Calculated properties

- Mg2Ni2Ge (Immm): DFT-r2SCAN bulk modulus 98 GPa
- Mn2Pd3 (I4/mmm): DFT-r2SCAN bulk modulus 147 GPa
- ThSiTe (I4/mmm, no. 139): r2SCAN+rVV10 bulk modulus 81 GPa
- Mg8V5O16 (P-1, no. 2): r2SCAN+U bulk modulus 148 GPa
- alpha-GeSe (Pnma): r2SCAN+rVV10 bulk modulus 29 GPa; vs measured: bulk modulus = 37.9 GPa
- lead hydroxychloride (Pnma, no. 62): DFT-r2SCAN bulk modulus 33 GPa
- YSi3 (I4/mmm, no. 139): DFT-r2SCAN bulk modulus 93 GPa
- Mg7Sn (P-6m2): DFT-r2SCAN bulk modulus 43 GPa
- ScInSe2 (R-3m, no. 166): DFT-r2SCAN bulk modulus 45 GPa
- Y3TeSe3 (I4_132, no. 214): DFT-r2SCAN bulk modulus 51 GPa
- BaAg2SnS4 (I222, no. 23): r2SCAN+rVV10 bulk modulus 43 GPa
- NdMg (Pm-3m): r2SCAN+rVV10 bulk modulus 39 GPa
- Rb3SbSe4 (Pnma): r2SCAN+rVV10 bulk modulus 16 GPa
- ordered Ba0.5Sr0.5Fe2O4 (P-31m, no. 162): r2SCAN+U bulk modulus 95 GPa
- Ac5GeTe4 (I4/m, no. 87): DFT-PBEsol bulk modulus 56 GPa
- Ti2Mo2C3 (C2/m, no. 12): DFT-PBEsol bulk modulus 245 GPa
- Na2(O2)Br (C2/c, no. 15): r2SCAN+rVV10 bulk modulus 30 GPa
- CaYAlSiO6 (Pc, no. 7): DFT-r2SCAN bulk modulus 211 GPa
- Cr3N2 (R-3c): DFT-r2SCAN bulk modulus 182 GPa
- molybdenum dinitride (P-6m2, no. 187): DFT-r2SCAN bulk modulus 349 GPa; vs measured: MoN2 (3-layer polytype, R3m): bulk modulus = 77 GPa (powder, 300 K, synchrotron XRD in diamond-anvil cell)
- Dy3P2Se (P-3m1, no. 164): DFT-r2SCAN bulk modulus 90 GPa
- HfMoSb4 (Cm, no. 8): DFT-r2SCAN bulk modulus 97 GPa
- LaCuAl3 (I4mm, no. 107): DFT-r2SCAN bulk modulus 86 GPa
- MnPt5 (P4/mmm): DFT-r2SCAN bulk modulus 240 GPa